{"compound": "cubic BaSnO3", "space_group": "Pm-3m", "experiment": "volume = 13.87 Å³/atom (diffraction)", "method": "PBE", "atomic volume [Å3/atom]": 15}
{"compound": "MnP-type NiGe", "system": "biaxial ε∥ = -1%, (010) plane", "experiment": "unstrained NiGe (Pnma): volume = 13.40 Å³/atom (diffraction)", "method": "PBE", "atomic volume [Å3/atom]": 14}
{"compound": "ordered Hf₀.₅Ti₀.₅Mo", "space_group": "P2/m, monoclinic", "system": "at 3 GPa", "method": "r2SCAN", "atomic volume [Å3/atom]": 17}
{"compound": "ilmenite TiFeO₃", "space_group": "R3̄, rhombohedral", "system": "biaxial ε∥ = +1.2%, (0001) plane", "experiment": "unstrained TiFeO3 (R-3): volume = 10.53 Å³/atom (diffraction)", "method": "MACE-MPA-0 (machine-learned potential)", "atomic volume [Å3/atom]": 11}